DFT results

| formula | space group | observed | functional | result |
|---|---|---|---|---|
| Cr3S4-type FeTi2S4 | C2/m | density = 3.95 g/cm³ (heideite) | DFT-r2SCAN | density 3.92 g/cm³; energy above competing phases 2 meV/atom; cohesive energy 5.02 eV/atom; states at Fermi level 0.39 per eV per atom |
| NiSO4 | Cmcm | volume = 10.68 Å³/atom (diffraction) | DFT-HSE06 | volume 10.8 Å³ per atom |
| LuIn | P4/mmm | - | DFT-r2SCAN | volume 24.5 Å³ per atom |
| Cu4Te3S | Pmn21 | - | r2SCAN+rVV10 | volume 22.3 Å³ per atom |